formula, space group, method, volume per atom [Å³/atom], lab value
Au2PTe3I2, Pm, PBE, 30.6, -
Sc5AlN6, P31m, LDA, 12.3, -
GeN4SnZn2, "Pc, no. 7", PET-OMat-S (machine-learned potential), 12.8, -
NaCl-type calcium sulfide, -, vdW-DF-cx, 22.7, volume = 23.03 Å³/atom (diffraction)
CdSbSe3, "C2/m, no. 12", PBE+D3(BJ), 27.2, -
AgC2LiMgO6, "P1, no. 1", PBEsol, 10.3, -
indium antimonide (InSb), -, PBEsol, 34.7, volume = 33.85 Å³/atom (diffraction)
Bi3Rb5Sr2, "I4/mmm, no. 139", PBEsol, 46.2, -
R8 Si, R-3, r2SCAN, 18.1, "Si (Fd-3m): volume = 20.02 Å³/atom (298 K, diffraction)"
AsIn2N, "Pmn21, no. 31", SevenNet-l3i5 (machine-learned potential), 21.6, -
Cs2Pb2I3ClBr2, Fmmm, PBE+D3, 45.7, -
Al2N3Sc, "P-3m1, no. 164", PBE, 11.2, -
Na6SiTe, "P-6m2, no. 187", PBE, 29.1, -
AlCu, "C2/m, no. 12", EAM (force field), 13.2, -
Si7C, P-43m, revPBE, 17.8, -
N5Sc4Y, "I4/mmm, no. 139", PET-OMat-S (machine-learned potential), 12.2, -
MgCuAl2, Cmcm, MACE-MPA-0 (machine-learned potential), 16.5, volume = 16.55 Å³/atom (diffraction)
Al4C, "R-3m, no. 166", SevenNet-l3i5 (machine-learned potential), 19.8, -
Ruddlesden-Popper barium orthoplumbate, "I4/mmm, no. 139", SevenNet-l3i5 (machine-learned potential), 18.5, volume = 17.53 Å³/atom (diffraction)
BaO6SrTe2, "Pm, no. 6", WC, 17.2, -
MgNa2Se2, "P-4m2, no. 115", MACE-MPA-0 (machine-learned potential), 28.9, -
BrClI2K4, "I4/mmm, no. 139", PET-OMat-S (machine-learned potential), 36.3, -
Ga2SeTe, "R3m, no. 160", MACE-MPA-0+D3(BJ) (machine-learned potential), 27.0, -
luzonite-type AlAs4Ga3, -, PET-OMat-S+D3(BJ) (machine-learned potential), 22.9, -